* α-VTeO4: HSE06 hybrid DFT calculated minimum vertical gap between the valence and conduction bands 3.47 eV, calculated band gap including spin-orbit coupling 3.40 eV
* hexagonal SrIn6Sn4 (P-6m2): r2SCAN meta-GGA energy width ΔE of the hyperbolic window 0.00 eV, average interband dielectric loss factor ε″ over the 800–2500 nm band 74
* tetragonal La2Ir4InSb3 (P-4m2): r2SCAN meta-GGA nearest-neighbour Ir–Sb distance 2.56 angstrom, nearest-neighbour Ir–In distance 2.67 angstrom, nearest-neighbour La–Ir distance 3.37 angstrom
* cubic Cr3Ni (Pm-3n): r2SCAN meta-GGA DOS at EF 0.62 per eV per atom
* monoclinic La3Pd4Al7 (C2/m): r2SCAN meta-GGA E_form -0.78 eV atom⁻¹
* triclinic Na4MgNi4O10 (P1): r²SCAN+U net magnetization 0.12 T
* orthorhombic SrGe2B2O8 (Pnma): r2SCAN meta-GGA volume per atom 11.8 Å³ per atom; vs experimental value: volume 11.79 Å³/atom (293 K, diffraction)
* rhombohedral Rb4Ce3PuTe8 (R-3m): r²SCAN+rVV10 nearest-neighbour Pu–Te distance 3.18 angstrom, nearest-neighbour Ce–Te distance 3.21 angstrom, nearest-neighbour Rb–Te distance 3.64 angstrom
* orthorhombic Y3MgAu3In2 (Amm2): r2SCAN meta-GGA CIELAB lightness L* 79, redness (a*) 2, b* value 4, CIELAB chroma 4
* monoclinic Sr6TeSe3S2 (C2/m): r²SCAN+rVV10 B/G ratio 1.52, longitudinal wave velocity 4.48 km s⁻¹, transverse speed of sound 2.65 km s⁻¹, average acoustic velocity 2.94 km s⁻¹, Debye temperature 280 K, κ_min 0.56 W/(m K)
* monoclinic Cu3SnSe2S2 (C2): r2SCAN meta-GGA E_form -0.39 eV atom⁻¹
* tetragonal Ti5WGa4 (P4/mmm): r2SCAN meta-GGA plasma energy ħω_p 2.42 eV, Fermi velocity vF (rms) 3.08 ×10⁵ m/s, ρ0 × λ 29.1 ×10⁻¹⁶ Ω m², ωp,min 1.37 eV, largest intraband plasma frequency 2.79 eV, ρλ product along the best axis 22.4 ×10⁻¹⁶ Ω m²
* tetragonal NpOBr4 (I4/m): r²SCAN+rVV10 effective hole mass parallel to the ab plane 2.9 m_0, effective mass of holes in the c direction 1.3 m_0
* tetragonal CsK2AgO2 (I4/mmm): r²SCAN+rVV10 electron DOS effective mass 3.4 m_0, electron effective density of states (Nc) at 300 K 1.6e+20 cm⁻³, energy offset of the second conduction band from the first 1.45 eV, hole mass 3.4 m_0, valence band DOS mass 5.9 m_0, effective valence band density of states (300 K) 3.6e+20 cm⁻³
* triclinic C14H12Br2O2 (P-1): r²SCAN+rVV10 shifted to the HSE06 gap refractive index in the long-wavelength limit 1.88, optical dielectric constant 3.54, real refractive index (589 nm) 1.96, birefringence Δn at long wavelengths 0.468, Δn at 589 nm 0.568, Abbe number 13
* tetragonal Cu2PtAl (I-4m2): r2SCAN meta-GGA ρλ product along the least favorable axis 11.1 ×10⁻¹⁶ Ω m²
* monoclinic Ba3Pb(SO4)4 (Pm): r2SCAN meta-GGA elastic constant C11 107 GPa, elastic constant C12 33.2 GPa, elastic constant C13 36.0 GPa, elastic constant C22 84.9 GPa, elastic constant C23 53.3 GPa, elastic constant C33 97.3 GPa
* monoclinic RbCuPdS5 (P21/m): r2SCAN meta-GGA effective mass of electrons at an angle of 9° to the crystallographic a axis 1.6 m_0, electron effective mass along the b axis 2.3 m_0, me* at 9° from the ab-plane normal 4.8 m_0
* Ti10In3Sb3 (P-62m): r2SCAN meta-GGA Vzz(In) 10.9 ×10²¹ V/m², In-site field-gradient asymmetry parameter 0.76, In quadrupolar coupling constant CQ (absolute value) 204 MHz, highest-frequency In NQR line 32.4 MHz, Vzz(Sb) -10.8 ×10²¹ V/m², Sb-site field-gradient asymmetry parameter 0.86
* cubic Zr3PS3 (I4132): r2SCAN meta-GGA nearest-neighbour Zr–P distance 2.55 angstrom, nearest-neighbour Zr–S distance 2.62 angstrom
* tetragonal Ti2Pd2InBi (I-42d): r2SCAN meta-GGA modulus of elasticity in shear 42.8 GPa, Young modulus 115 GPa, Poisson's ratio σ 0.34, crystallographic density Dx 8.63 g/cm3, bulk modulus under hydrostatic loading 118 GPa, universal anisotropy index (5G_V/GR + KV/KR − 6) 0.16
* rhombohedral BaPdAgIn (R3m): r2SCAN meta-GGA reflectivity (450 nm) 44 %, reflectivity (550 nm) 53 %, reflectivity (633 nm) 56 %, reflectivity (650 nm) 59 %
* C14H10Cl2Cu2N4 (P21/c): r²SCAN+rVV10 B/G ratio 2.95, longitudinal wave velocity 3.36 km s⁻¹, transverse speed of sound 1.62 km s⁻¹, average acoustic velocity 1.82 km s⁻¹, Debye temperature 247 K, κ_min 0.76 W/(m K)
* trigonal Ag2FeAlO4 (P-3m1): r²SCAN+U calculated slope of the minimum direct gap vs. ln(V/V0) -0.27 eV, slope of ln(magnetic moment) vs. ln(volume) 0.07, bulk modulus under hydrostatic loading 156 GPa